antiferrodistortive SrTiO3
functional: PET-OMat-S (machine-learned potential)
remark: without LO-TO splitting
highest zone-center phonon: 791 cm-1
lab value: SrTiO3 (cubic perovskite, Pm-3m): highest zone-centre phonon 544 cm⁻¹ (single crystal, 300 K, infrared ellipsometry)